DFT results

According to r2SCAN, the (010) surface of SrAuIn4 (Cmcm) has a surface energy of 0.6 J/m2. At the r²SCAN+rVV10 level, Os2PoTe3 (R-3) shows a bulk modulus of 138 GPa. According to r²SCAN+U, the magnesium nickel oxide Mg₂Ni₃O₆ (C2) (temperature: 300) (remark: without scattering by spins) has a lattice thermal conductivity in its best direction at 300 K by the Boltzmann equation in r2SCAN+U of 4.68 W/(m K), a mean lattice thermal conductivity with one isotope of each element at 300 K by the Boltzmann equation in r2SCAN+U of 4.24 W/(m K), a lattice thermal conductivity along a at 300 K by the Boltzmann equation in r2SCAN+U of 4.57 W/(m K), a lattice thermal conductivity along b at 300 K by the Boltzmann equation in r2SCAN+U of 4.68 W/(m K) and a lattice thermal conductivity along c at 300 K by the Boltzmann equation in r2SCAN+U of 3.41 W/(m K). Experiment gives LiBO2 (P21/c) an optical gap of 7.56 eV (vacuum-UV transmission cutoff). According to r2SCAN, LiBO₂ (Pna2₁) has a calculated least direct gap of 9.17 eV. According to strained cells' stresses (r²SCAN+rVV10), PbSnS2 (P21/c) (temperature: 600, bands: hse06, carriers: electrons, doping: 19) has a longitudinal modulus, as AMSET was given it of 61 GPa. At the the bands' velocities (r²SCAN, with PBEsol's spin-orbit correction) level, intermetallic Pd₂CuSn₄ (R3̄m) (spin-orbit: if heavy) shows a plasma energy in r2SCAN, with any correction for spin-orbit coupling of 6.10 eV. According to r2SCAN, Re2RuIr (P-6m2) has a bulk modulus of 384 GPa. According to r²SCAN+rVV10, Ag3TaTe4 (P-43m) (temperature: 300) has a lattice thermal conductivity along c at 300 K by the Boltzmann equation in r2SCAN of 2.20 W/(m K). According to r2SCAN, the (010) surface of thallium lead indium selenide TlPb₂InSe₄ (Cmmm) has a surface energy of 0.3 J/m2. At the r²SCAN+U level, the copper vanadium oxide CuVO₃ (R3c) shows a bulk modulus of 136 GPa. According to r²SCAN+rVV10, Bi2SiO5 (Cmc21) has a volume of 14 Å³/atom. Experiment gives InS (Pnnm) a band gap of 1.9 eV (orthorhombic). According to HSE06, InS (Pnnm) has a calculated band gap of 2.2 eV. At the r²SCAN+rVV10 level, RbHg3Cd3GeAs3S12 (R3) shows a net moment of 0.0 μB/atom. At the r²SCAN+rVV10 level, Sc2Ge5Te9 (P31m) shows a density of 5.52 g/cm³, an energy above competing phases of 15 meV/atom, a cohesive energy of 3.68 eV/atom and a states at Fermi level of 0.25 per eV per atom. According to r2SCAN, intermetallic Mg₂Hg (P4/nmm) has a resistivity times mean free path of 10.3 10⁻¹⁶ Ω m², a resistivity times mean free path, along the best axis of 9.5 10⁻¹⁶ Ω m², a resistivity times mean free path, along the worst axis of 12.4 10⁻¹⁶ Ω m² and a spin polarisation of the current, negative for the minority spin of 0.00 %. According to r²SCAN+rVV10, TbNdCa₃Te₂Se₃ (R3m) has a shear modulus of 33 GPa and a Young's modulus of 83 GPa. At the r2SCAN level, CuHgAlTe3 (P2221) (temperature: 300) shows a lattice thermal conductivity along c at 300 K by the Boltzmann equation in r2SCAN of 0.86 W/(m K). At the r2SCAN level, the (100) surface of barium titanium oxide BaTi₆O₁₃ (P1̄) shows a surface energy of 0.8 J/m2. At the r2SCAN level, Zn₂SiS₂ (Pmn2₁) shows a density of 3.76 g/cm³, an energy above competing phases of 30 meV/atom and a cohesive energy of 3.46 eV/atom. At the r2SCAN level, the platinum zirconium oxide Pt₂ZrO₄ (I4₁/a) shows a net moment of 0.0 μB/atom. At the r2SCAN level, intermetallic VW₃ (Pm3̄n) shows a bulk modulus of 285 GPa. At the Ziman's formula (on r²SCAN's electron-phonon coupling, with PBEsol's spin-orbit correction) level, intermetallic Hf₃Ta₂CuSn₃ (P6₃/mcm) (spin-orbit: if heavy) shows a rise of the phonon-limited resistivity with temperature at 300 K in r2SCAN, with any correction for spin-orbit coupling of 0.346 % per K. According to r2SCAN, the (010) surface of YMnC2 (Cmcm) has a work function of 1.7 eV. At the PBEsol level, the (001) surface of TiVC2 (I41/amd) shows a work function of 4.2 eV.